rhombohedral AuIrS2 in R-3m (uniaxial [0001] strain of +2%, laterally clamped) was studied in RS-DDH, where its theoretical E_gap equals 1.6 eV.
rhombohedral Cd4Zn3S5Te2 in R3m (biaxially strained by -0.5% in the (0001) plane) was studied in WC, where its theoretical E_gap equals 0.0 eV.
Measurements on unstrained MgSnN2 (alloy, Fm-3m) find a band gap of 2.3 eV. Within DSH, tetragonal MgSnN2 in I-42d (ε_[100] = -2%, uniaxial) is found to have a theoretical E_gap of 2.4 eV.
trigonal Ga2Al4P3Sb3 in P3m1 was studied in HISS, where its theoretical E_gap equals 0.6 eV.
tetragonal Nb4Mn in I4/m was studied in vdW-DF-cx, where its theoretical E_gap equals 0.0 eV.
orthorhombic HfSH2 in Pmn2_1 was studied in HSE, where its theoretical E_gap equals 0.7 eV.
tetragonal InGaAl2N4 in I-42m was studied in HSE03, where its theoretical E_gap equals 2.9 eV.
Within HISS+SOC, La4CuIn3 in Pmm2 (+1% uniaxial strain along [010], other dimensions held) is found to have a theoretical E_gap of 0.0 eV.
tetragonal NbAg4 in I4/m (biaxially strained by -1% in the (001) plane) was studied in r²SCAN, where its theoretical E_gap equals 0.0 eV.
Ca2PdAuP2 in Amm2 was studied in HSE, where its theoretical E_gap equals 0.0 eV.
tetragonal YAg2Zn2 in I4/mmm (biaxially strained by +2.4% in the (110) plane) was studied in HSE, where its theoretical E_gap equals 0.0 eV.
In2LuAlSe6 in R3 was studied in DD-PBE0, where its theoretical E_gap equals 1.3 eV.
orthorhombic ordered Mg0.75Cd0.25O in Pmm2 (in the unit cell of Mg3ZnO4) was studied in sX-LDA, where its theoretical E_gap equals 2.5 eV.
orthorhombic MgYGaSn in Pmmm was studied in r2SCAN+rVV10, where its theoretical E_gap equals 0.0 eV.
Within optB88-vdW, Mg5Co in P4/mmm is found to have a theoretical E_gap of 0.0 eV.
Within HSE, monoclinic ordered MgSe0.75Te0.25 in Cm (ε_[010] = +0.5%, uniaxial) is found to have a theoretical E_gap of 3.0 eV.
In the lab, unstrained In0.5Ga0.5P (CuPt-ordered, R3m) shows a band gap of 1.85 eV (298 K, ordered alloy, smallest gap observed). Within DFT-LDA, CuPt-type In0.5Ga0.5P (+3% biaxial (10-10) strain at constant perpendicular cell length) (remark: doubtful: the gap is so narrow that the bands may be crossed or inverted) is found to have a theoretical E_gap of 0.1 eV.
cubic TiPdGe in F-43m (biaxially strained by +0.75% in the (110) plane) was studied in TASK, where its theoretical E_gap equals 0.8 eV.
Within HSE, rhombohedral Pb4SSe2Te in R3m is found to have a theoretical E_gap of 1.2 eV.
Within r2SCANh, rhombohedral GaAl6P4As3 in R3m (biaxially strained by +1% in the (11-20) plane) is found to have a theoretical E_gap of 2.1 eV.
Within MS2, monoclinic Ag2CdSiSe3Te in Cm is found to have a theoretical E_gap of 0.6 eV.
Within r²SCAN, tetragonal MgZrSb in P4/nmm is found to have a theoretical E_gap of 0.0 eV.
ZrTe2S6 in C2/m (-3% biaxial strain in the (001) plane) was studied in r2SCAN+D3(BJ), where its theoretical E_gap equals 0.9 eV.
Within HSE, tetragonal TaNb2Mo3 in P4/mmm (in the unit cell of TaW2Mo3) is found to have a theoretical E_gap of 0.0 eV.